DFT results

Formula & Symmetry & Theory & Result & expt. \\
\hline
BaMn2O5 & R-3m & r²SCAN+U & max. atomic moment 2.69 Bohr magnetons; saturation magnetisation μ_0M_s 0.34 T; min(E_non-FM) − E_FM -59 meV per magnetic atom & - \\
ZnPdBaP2 & I-4m2 & r²SCAN & mass density 5.95 g/cm3; energy of cohesion 3.64 eV atom⁻¹; N(E_F) 0.519 per eV per atom & - \\
CoMnSb & R-3m & r²SCAN & total magnetic moment per atom 0.0 μB per atom & CoMnSb (Fm-3m): saturation moment per atom = 1.333 μB (magnetization) \\
SnBa4I5 & C2/m & r²SCAN+rVV10 & total magnetic moment per atom 0.0 μB per atom & - \\